r2SCAN+rVV10 gives Cs2Cd2O3 (space group P21/m) a net spin moment of 0.00 μ_B/atom.
PBE gives LaCrGe3 (space group P6_3/mmc) a net spin moment of 0.25 μ_B/atom. Experimentally, it has a saturation moment per atom of 0.25 μB (hexagonal).
r2SCAN predicts that PaRu3C (space group Pm-3m) has a net spin moment of 0.00 μ_B/atom.
r2SCAN+rVV10 predicts that ThSiO4 (space group P2_1/c) has a net spin moment of 0.00 μ_B/atom.
r2SCAN+rVV10 predicts that KHgSbSe3 (space group P21/c) has a net spin moment of 0.00 μ_B/atom.
PBE gives BaPtCd2 (space group Cmcm) a net spin moment of 0.00 μ_B/atom.
r2SCAN predicts that YNiB4 (space group Cmmm) has a net spin moment of 0.00 μ_B/atom.
r2SCAN+rVV10 gives PtTi2Te4 (space group C2/m) a net spin moment of 0.00 μ_B/atom.